Calculations on Zn2Ge2SbP3 [#5] with DD-RSH-CAM with spin-orbit coupling yield a calculated electronic band gap of 1.31 eV.
Calculations on ScZn2 [#194] with r2SCAN meta-GGA yield a crystallographic density Dx of 5.89 g/cm³, an energy above the lowest-energy combination of other phases of 18 meV/atom, a cohesive energy (E_coh) of 2.71 eV per atom and a DOS(EF) of 0.75 per eV per atom.
With the study of adsorption in HSE06 (starting from r2SCAN's structures), we obtain for the (110) surface plane of 3C-silicon carbide a S adsorption energy (HSE06) of -1.42 eV.
Calculations on the (130) surface plane of MnCoAl5 [#63] with r2SCAN meta-GGA yield a work function Φ of 4.20 eV.
In experiments on Mn2CoGa (F-43m), the net moment is 0.512 μB/atom (at 2 K, by magnetometry, on a single crystal). Calculations on Mn2CoGa [#44] with r2SCAN meta-GGA (remark: the magnetic order is undecided) yield a largest local moment of 3.53 μ_B, a net magnetization of 0.00 T, a spin polarization ratio at the Fermi energy (absolute value) of 0.00 % and an energetic preference for ferromagnetism over the lowest-lying alternative ordering of -98 meV per magnetic atom.
Calculations on the (110) surface plane of RbLa20Ag3S32 [#82] with r2SCAN meta-GGA yield a surface energy σ of 0.61 J/m2.
With r2SCAN+U with 0.7 eV on Mn, we obtain for Co2Mn3O8 [Pmn21] (element: O, u: Mn 0.7) an E_f(V_O) at the surface of 2.40 eV.
With vdW-DF3-opt2, we obtain for Sb4AsTe7 [#164] an atomic volume of 31.3 A^3/atom.
Calculations on iron triantimonide [#204] with r2SCAN meta-GGA yield an atomic volume of 24.3 A^3/atom.
With r2SCAN meta-GGA, we obtain for the (110) surface of BaCuSn2 [Cmcm] (remark: on (110), next to Ba and Sn) a DFT-r2SCAN reaction barrier for H2 dissociation from the adsorbed molecular precursor of 0.46 eV, an energy barrier for dissociating gaseous H2 on the surface (r²SCAN) of 0.358 eV, a final-state energy for H2 dissociation onto adjacent sites (r2SCAN) of 0.25 eV and a r²SCAN transition state energy for dissociative chemisorption of H2 of 0.36 eV.
Calculations on the (001) surface plane of vanadyl phosphate [#129] with r2SCAN meta-GGA yield a surface energy σ of 0.07 J/m2.
With an optimally tuned hybrid (PBE-based, with a spin-orbit correction), we obtain for β-strontium uranate a calculated Eg^dir − Eg (optimally tuned hybrid) of 0.00 eV.
Calculations on cubic indium oxide (ion: Cu, by: interstitial, directions: 1) with a learned potential (on structures that it relaxed and DFT didn't) yield a ML-potential diffusion barrier for interstitial copper along the most favourable path of 0.33 eV.
With r2SCAN0, we obtain for Ag8Bi7TiF32 [#139] (remark: the magnetic order is undecided) a largest local moment of 0.79 μ_B and a net magnetization of 0.02 T.
With HSE06 hybrid DFT, we obtain for PbSnO2 [#59] a calculated smallest direct gap of 0.89 eV.
In experiments on Ba3V2O8 (R-3m), the volume is 15.79 Å³/atom (diffraction). Calculations on Ba3V2O8 [R-3m] with r2SCAN+rVV10, at 300 K with vibrations yield a V(300 K) from r2SCAN with phonon contributions of 15.87 A^3/atom.
Calculations on P substituting for O in bismuth oxytelluride [#139] with the study of a defect (r2SCAN, against HSE06's band edges) yield a defect formation energy at mid-gap under the most favorable growth conditions of 6.75 eV.
With r2SCAN meta-GGA, we obtain for a neutral missing Si atom in zinc blende GeSi a M_tot(with vacancy) − M_tot(pristine) of 0.00 μ_B.
Calculations on the (110) surface of CuBe2GaTe4 [I-42m] with r2SCAN meta-GGA yield a surface energy σ of 0.39 J/m2.
With HSE06 hybrid DFT, we obtain for AgAsO3 [#2] (carriers: holes) a hole mass mh along the lowest-mass direction with the HSE06 hybrid functional of 1.75 mₑ, a mh* in the heaviest direction (HSE06) of 48.47 mₑ, an assured DOS mass md* for holes from HSE06 of 5.71 mₑ, a HSE06 hole complexity factor of 2.7, an assured HSE06 complexity factor for holes of 2.5 and a smallest HSE06 direct gap between the top two valence bands near the band edge of 0.01 eV.
Calculations on the (110) surface plane of Ca8Ti7GeO24 [#87] with r2SCAN meta-GGA yield a surface energy σ of 1.17 J/m2.
Calculations on Mg3ZnTe4 [#121] with r2SCAN+rVV10 yield a calculated electronic band gap of 2.65 eV.
Calculations on Ca2P2Se6 [P21/c] with r2SCAN+rVV10 yield an E_form of -1.06 eV per atom.
Calculations on CdZn11Ti24O60 [#44] with r2SCAN meta-GGA yield an atomic volume of 13.3 A^3/atom.
Calculations on the (11-21) surface of NbMnSi [P-62m] with r2SCAN meta-GGA (remark: on the MnSi side of (11−21), nearest to Mn) yield a final-state energy for H2 dissociation onto adjacent sites (r2SCAN) of -1.80 eV.
With r2SCAN meta-GGA, we obtain for Cu2Al2Te3Se [#5] a K0 of 59 GPa.
Calculations on In2GeSe [#141] with HSE06 hybrid DFT yield a calculated electronic band gap of 0.00 eV.
Calculations on interstitial S in Al7C3N3 [P63mc] with r2SCAN meta-GGA yield a change in total magnetization of the cell upon insertion of one S atom of 0.00 μ_B.
With r2SCAN+U, scaled to measurement, we obtain for CaLa2S2F4 [#139] a photoluminescence (PL) emission energy of divalent manganese from r2SCAN with a Hubbard U correction of 2.50 eV.
With r2SCAN meta-GGA, we obtain for Ag2SnSeS2 [#36] a calculated smallest direct gap of 0.45 eV.
Calculations on ZrTi2O6 [C2/m] with HSE06 hybrid DFT yield a calculated smallest direct gap of 4.83 eV.
With r2SCAN meta-GGA, we obtain for MgGa2SnN4 [I-42m] a crystallographic density Dx of 5.58 g/cm³, an energy above the lowest-energy combination of other phases of 43 meV/atom and a cohesive energy (E_coh) of 4.24 eV per atom.